Q: What does PBE+D3(BJ) give for NbS4Sn (space group P2/m)?
A: The lattice constant a is 5.582 Å, the lattice constant b is 3.497 Å, the lattice constant c is 6.448 Å, the density is 4.483 g/cm³, the mean distance to the nearest neighbour is 2.492 Å and the β of the conventional cell is 90.70 °.

Q: What does GGA-PBEsol give for MoN3TaW (space group P3m1) (+1% (0001) biaxial strain)?
A: The calculated band gap is 0.00 eV.

Q: What does GGA-PBEsol give for Al2InN3 (space group Cc)?
A: The volume is 11.9 Å³/atom.

Q: What does GGA-PBEsol give for perovskite-type RbNbO3 (space group Amm2) (-1% biaxial strain in the (001) plane)?
A: The longest distance from Nb to its first shell of neighbours is 2.240 Å and the strain normal to the (001) plane is 0.620 %.

Task: estimate the GGA-PBE result for Al3As2Sb (space group P3m1).
Answer: hole mass (harmonic mean over directions) 0.233 m_e

Task: estimate the GGA-PBE result for ordered Cd0.5Mg0.5S (space group R3m) (+1% (0001) biaxial strain).
Answer: volume 24.9 Å³/atom

Task: estimate the PET-OMat-S+D3(BJ) (machine-learned potential) result for Ag3SbSe3 (space group R3c).
Answer: formation energy -0.10 eV/atom

Q: What does r²SCAN give for monoclinic C2Ca-II (remark: without LO-TO splitting)?
A: The highest zone-center phonon frequency is 1925 cm-1.
When it is measured, the highest zone-centre phonon is 1874 cm⁻¹ (powder, Raman).

Task: estimate the HSE result for La2CoZrO6 (space group Fm-3m) (remark: not the ground state).
Answer: net magnetic moment 0.30 μB/atom

Task: estimate the LDA result for NiRu (space group R-3m).
Answer: volume 11.8 Å³/atom

Task: estimate the LAK result for FeO2Se2Ta (space group P2/m).
Answer: net magnetic moment 0.00 μB/atom

Task: estimate the GGA-PBE result for Mg6Zn2BN (space group P4/mmm).
Answer: density 2.870 g/cm³, mean distance to the nearest neighbour 2.360 Å, lattice constant a 4.447 Å, lattice constant c 8.818 Å and mean distance from the Mg site to its 2 nearest neighbours 2.217 Å

Task: estimate the PBE+U result for ordered Ta0.25Nb0.75VO5 (space group Pm).
Answer: net magnetic moment 0.00 μB/atom

Q: What does PBE+D3(BJ) give for BiNa6Sb (space group P-6m2)?
A: The lowest optical phonon at the zone centre (negative if imaginary) is 44.05 cm⁻¹.

Q: What does PET-OMat-S (machine-learned potential) give for MnP-type NiSi (space group Pnma) (-3% biaxial strain in the (001) plane, other dimensions held)?
A: The energy relative to the unstrained cell is 29.48 meV/atom and the mean in-plane stress, positive in tension is -14.02 GPa.

Task: estimate the GW (G0W0@PBE) result for 3C-CGe (-1% (001) biaxial strain).
Answer: calculated band gap 2.20 eV

Task: estimate the LDA result for CsI3Mn (space group P6_3/mmc) (+2% (0001) biaxial strain).
Answer: net magnetic moment 0.00 μB/atom

Task: estimate the PET-OMAD-S (machine-learned potential) result for AuCdSn2 (space group P-6m2) (ordering with P-6m2 symmetry, 25% of pairs unlike).
Answer: formation energy -0.06 eV/atom

Q: What does GGA-PBEsol give for ordered TiVSi1.5Ge0.5 (space group Pmm2)?
A: The volume is 13.7 Å³/atom.

Task: estimate the GGA-PBEsol result for beta-quartz O2Si (-3% uniaxial strain parallel to [1-100]).
Answer: volume 13.7 Å³/atom
In experiments on unstrained O2Si (P6222), the volume is 13.23 Å³/atom (diffraction).

Task: estimate the PW91 result for Fe7Pt (space group Cmmm).
Answer: density of states within about 0.2 eV of the Fermi level 0.927 states/eV per atom, spin polarisation near the Fermi level 5.07 % and largest spin moment on one atom 2.650 μB

Task: estimate the LDA result for ordered TaSi0.75Ge0.25 (space group Cmmm).
Answer: formation energy -0.24 eV/atom

Q: What does GGA-PBEsol give for L12 MnPt3 (space group Pm-3m) ((001)-layered antiferromagnetic order)?
A: The density of states within about 0.4 eV of the Fermi level is 0.905 states/eV per atom and the largest spin moment on one atom is 3.777 μB.
In the lab, MnPt3 (Cu3Au type, Pm-3m) shows an ordered moment of 3.6 μB (for Mn, 77 K, neutron diffraction and magnetization).

Q: What does r2SCAN+SOC give for a 2D slab of MoS6TaW?
A: The work function is 5.90 eV.

Q: What does vdW-DF-C09 give for Y2ScInN4 (space group R3m) (-4.5% biaxial strain in the (0001) plane, other dimensions held)?
A: The hole mass (harmonic mean over directions) is 0.409 m_e.

Q: What does GGA-PBEsol give for ZrSnSe4 (space group Cmmm) (at 1.5 GPa)?
A: The density of states within about 0.2 eV of the Fermi level is 0.182 states/eV per atom.

Q: What does LAK give for Cu3Au-type Ni3Pt?
A: The density of states within about 0.2 eV of the Fermi level is 1.152 states/eV per atom, the spin polarisation near the Fermi level is -75.82 % and the largest spin moment on one atom is 0.994 μB.

Q: What does GGA-PBE give for t-HfO2 (at 5 GPa)?
A: The change in volume is -2.632 %.

Q: What does r²SCAN give for Cu2GePbS4 (space group I-4) (+2.4% (001) biaxial strain)?
A: The volume is 22.0 Å³/atom.

Task: estimate the MACE-MPA-0 (machine-learned potential) result for NbSi8Ti3 (space group Pmm2).
Answer: formation energy -0.54 eV/atom

Task: estimate the GGA-PBE result for epsilon-CW2.
Answer: volume 12.6 Å³/atom

Task: estimate the r²SCAN result for a sheet of HfSeTe.
Answer: ionization energy 5.01 eV